crystal	space group	system	method	volume [Å³/atom]	observed
Zn4SSeTe2	Cm	-3% uniaxial strain along [010]	LDA	23.4	-
TaHfSc2O	P4/mmm	-	PBEsol	16.7	-
InMg3Ni2Rh2	Fmmm	+1.5% biaxial strain in the (100) plane	r2SCAN	14.8	-
TiP-type zirconium monoarsenide	-	-	PBEsol	19.9	volume 20.16 Å³/atom (diffraction)